When the La-In-Ga compound La$_3$In$_2$Ga in P-3m1 is calculated with DFT-r2SCAN, the volume is 29.6 A^3/atom.
We ran r2SCAN+D3(BJ) on H$_8$N$_2$IBr in P4mm and found that its volume is 12.2 A^3/atom.
We ran DFT-r2SCAN on the Ti-Nb compound Ti$_3$Nb$_2$ in I4/mmm and found that its volume is 17.4 A^3/atom.
We ran MACE-MPA-0 (machine-learned potential) on Cu$_2$ZnPbSe$_4$ (copper zinc lead selenide) in Fmm2 and found that its volume is 24.7 A^3/atom.
We ran DFT-PBEsol on Er1 Ru2 Si2 in I4/mmm, #139 and found that its volume is 16.2 A^3/atom. Experiment gives it a volume of 15.91 Å³/atom (diffraction).
When the Ni-Al compound Ni$_7$Al in I4/mmm is calculated with PET-OMat-S (machine-learned potential), the volume is 11.0 A^3/atom.
We ran rev-vdW-DF2 on HfZr2Se2Te4 in Cm and found that its volume is 28.5 A^3/atom.
We ran MACE-MPA-0 (machine-learned potential) on TiTa$_2$NbO$_8$ (titanium tantalum niobium oxide) in Pmm2 (remark: doubtful: it relaxed to a cell whose proportions differ from the given one's by over 8%) and found that its volume is 18.1 A^3/atom.